formula  space group  system  theory  remark  result  measured
ordered In0.75Al0.25As  P3m1  -  HISS+SOC  -  calculated minimum direct energy gap 1.144 eV  -
AuSbO4  I-4  -  PET-MAD-S 1.6 (machine-learned potential)  -  Voigt–Reuss–Hill shear modulus 15.42 GPa; Young's modulus (Voigt–Reuss–Hill average) 41.56 GPa; second-order elastic constant C11 126.3 GPa; second-order elastic constant C12 -22.86 GPa; second-order elastic constant C13 35.84 GPa; second-order elastic constant C33 59.70 GPa  -
BaAg2Sn2  Fmmm  -  HSE12s  -  mean atomic volume 27.3 A^3/atom  BaAg2Sn2 (I4/mmm): volume = 26.26 Å³/atom (diffraction)
AuTe2S  Cm  -  GGA-PBEsol  -  isotropic Poisson ratio (VRH) 0.366; longitudinal sound speed in the polycrystalline material 2.649 km s⁻¹; vt (polycrystal) 1.219 km s⁻¹; Debye temperature derived from elastic moduli 140.0 K  -
Y2ScAg  P4mm  -  PET-OMat-S (machine-learned potential)  -  mean atomic volume 26.5 A^3/atom  -
TaAlW6  P4/mmm  -  GGA-PBEsol  -  frequency of the lowest Γ-point optical mode (negative values denote imaginary frequencies) 104.2 cm⁻¹; ab-plane electron-phonon resistivity at room temperature 24.70 micro-ohm cm; phonon-induced electrical resistivity in the c direction at room temperature 22.65 micro-ohm cm; electron-phonon mass enhancement parameter λ 0.563; 300 K electron mean free path 4.893 nm  -
AgCuAl6  Fm-3m  -  r²SCAN  -  bulk modulus B 100 GPa  -
TiPS  P4/nmm  constrained to the ZrPS lattice  SCAN  -  DOS within ~0.2 eV of EF 0.425 states/eV per atom  -
Na2PbGeCl6  R3  -  MACE-MPA-0 (machine-learned potential)  -  bulk modulus B 9 GPa  -
InAlSe2Te  Cm  -1.6% biaxial strain parallel to (001)  r²SCAN+D3(BJ)  -  d_max from Te to its first coordination shell 2.874 angstrom; relative change in the (001) interplanar spacing 0.940 %  -
ScGaCO  R-3m  -  LDA  -  hole effective mass (harmonic mean over directions) 0.294 m0  -
In2B2PSbAs2  Pm  -  HSE03+SOC  doubtful: it relaxed to a cell whose proportions differ from the given one's by over 8%  mean atomic volume 20.9 A^3/atom  -
K2PtS2  Cmc21  at 3 gigapascals  r²SCAN  -  total (electronic + ionic) dielectric constant 7.5  -
Hg3Zn5S5Se3  P3m1  +1.2% biaxial strain parallel to (0001)  PET-OMAD-S (machine-learned potential)  -  frequency of the lowest Γ-point optical mode (negative values denote imaginary frequencies) 16.78 cm⁻¹  -
MgCdSn2P4  I-4  -  PET-OMAD-S (machine-learned potential)  -  vt (polycrystal) 2.606 km s⁻¹; Debye temperature derived from elastic moduli 296.5 K  -
FeTaSe3  P21/m  -  rev-vdW-DF2  not the ground state; doubtful: it includes the strain energy of another functional's geometry  E_f -0.55 eV atom⁻¹  -